DFT results

| crystal | space group | experimental value | method | remark | result |
|---|---|---|---|---|---|
| L12 Pt₃Fe | - | volume = 14.42 Å³/atom (diffraction) | revTPSS | - | V/N 14.3 Å^3/atom |
| naquite (FeSi) | - | formation enthalpy = -80.4 kJ/mol (298 K) | HSE06+D3 | - | E_f -0.26 eV/atom |
| CaWO4 | I41/a | longitudinal speed of sound = 4.697 km/s (tetragonal, 293 K, Hill average of single-crystal elastic constants), transverse speed of sound = 2.466 km/s (tetragonal, 293 K, Hill average of single-crystal elastic constants), Debye temperature = 246.5 K (from elastic constants extrapolated to 0 K, counting 2 ions (Ca, WO4) per formula unit) | rVV10 | - | sound velocity, longitudinal 4.72 km/s; vT 2.49 km/s; T_Debye 348 K |
| antifluorite Mg₂Si | - | Debye temperature = 450 K | HSEsol | - | T_Debye 594 K |
| Th₂Se₅ | Pbcn | a = 7.922, b = 10.716, c = 7.938 Å (diffraction, on the paper's own axes) | DFT-r2SCAN | - | lattice parameter a 8.029 Å; unit cell dimension b 10.722 Å; length of lattice vector c 8.041 Å |
| In₂Zn₂S₅ | R3m | a = 3.85, c = 46.27 Å (IIIa, 300 K) | DFT-HSE06 | - | lattice parameter a 3.897 Å; length of lattice vector c 45.756 Å |
| chalcopyrite ZnSiAs2 | I-42d | a = 5.61, c = 10.88 Å (chalcopyrite, 298 K) | PBE0 | - | lattice parameter a 5.627 Å; length of lattice vector c 10.919 Å |
| GaSb | - | formation enthalpy = -41.9 kJ/mol | MACE-MPA-0 (a learned potential that was trained on PBE), at its own relaxed structure and not DFT's | - | E_f -0.16 eV/atom |
| CoZr₂ | I4/mcm | volume = 18.62 Å³/atom (diffraction) | PET-OMATPES (a learned potential that was trained on r2SCAN), at its own relaxed structure and not DFT's | - | V/N 18.3 Å^3/atom |
| C15 Mo₂Zr | - | a = 7.59 Å (C15 Laves, polycrystal) | rev-vdW-DF2 | - | lattice parameter a 7.570 Å |
| CdCl2-type NiI₂ | - | formation enthalpy = -86 kJ/mol (hexagonal) | revPBE | it relaxed far from the starting structure | E_f -0.12 eV/atom |
| rock-salt CsF | - | bulk modulus = 23.89 GPa (NaCl structure, 298 K, from single-crystal elastic constants) | vdW-DF2 | - | bulk elastic modulus 24 GPa |
| 413 MAX phase Ti₄AlN₃ | - | shear modulus = 127 GPa (polycrystal, less than 1 vol% TiN), Young's modulus = 310 GPa (polycrystal, less than 1 vol% TiN), Poisson's ratio = 0.22 | B3LYP | - | shear modulus (isotropic average) 150 GPa; isotropic modulus of elasticity E 364 GPa; ν_iso 0.208; C11 415 GPa; C12 114 GPa; C13 110 GPa |
| Ca2CuO3 | Immm | Debye temperature = 521 K (single crystal, calorimetric, heat capacity) | HSEsol | - | T_Debye 595 K |
| CaFe4Sb12 | Im-3 | - | r2SCAN0 | in its own antiferromagnetic order | magnetization M 0.00 μB per atom |
| MgCaSi₂O₆ diopside | - | formation enthalpy = -3206.2 kJ/mol (diopside, 298 K) | BLYP | - | E_f -3.03 eV/atom |